crystal; symmetry; system; method; remark; result; lab value
PdCu2Si; I4/mmm; -; RPA@r²SCAN; -; formation energy -0.21 eV atom⁻¹; -
C8H20Cu2I2N4S4; P-1; -; HSE06+D3; -; cell volume per atom 12.5 Å³/atom; volume = 12.75 Å³/atom (296 K, diffraction)
Fe4Pt3Ni; C2/m; -; HSE06; doubtful: it includes the strain energy of another functional's geometry; formation energy -0.43 eV atom⁻¹; -
HfPt2S3Se3; P3m1, trigonal; -; RPA@r²SCAN; -; formation energy -0.79 eV atom⁻¹; -
Cr7Ge; Pm-3, cubic; -; AM05; -; calculated bandgap energy 0.00 eV; -
AlTeS; P21/c, monoclinic; at the lattice parameters of InTeS; HSE06; -; calculated bandgap energy 0.00 eV; -
Ti2TaVN2; P4mm, tetragonal; biaxially strained by -1.5% in the (100) plane; LDA; -; "density of electronic states g(E) within roughly 0.2 eV on either side of the Fermi level 0.443 states/eV per atom; total energy per atom referenced to zero strain 7.735 meV atom⁻¹; average in-plane stress (σxx + σyy)/2 (tensile > 0) -6.844 GPa"; -
plutonium trichloride; -; free-standing 2D crystal; PBEsol; -; total magnetic moment per atom 1.25 Bohr magnetons per atom; -